{"formula": "orthorhombic PdBaS2", "sg": "Cmcm", "xc": "HSE06", "theoretical direct band gap [eV]": 1.19, "theoretical band gap in the presence of spin-orbit coupling [eV]": 1.19}
{"formula": "rhombohedral Cd2BaLi2Ge2", "sg": "R-3m", "xc": "r2SCAN", "⟨q_Bader⟩(Li) [e]": 0.86, "⟨q_Bader⟩(Ba) [e]": 1.28, "⟨q_Bader⟩(Cd) [e]": -0.26, "⟨q_Bader⟩(Ge) [e]": -1.25}
{"formula": "hexagonal AgSrAs", "sg": "P-62m", "xc": "r2SCAN", "cell volume per atom [Å³/atom]": 23.8, "expt.": "AgSrAs (P63/mmc): volume 24.55 Å³/atom (diffraction)"}
{"formula": "Tl4SrZn3F12", "sg": "Im-3m", "xc": "r2SCAN", "V_zz(Tl) [×10²¹ V/m²]": 5.22, "η of the EFG at Tl": 0.00, "V_zz(Sr) [×10²¹ V/m²]": 0.00, "V_zz(Zn) [×10²¹ V/m²]": -5.56, "η of the EFG at Zn": 0.00, "magnitude of C_Q(Zn) [MHz]": 16.4}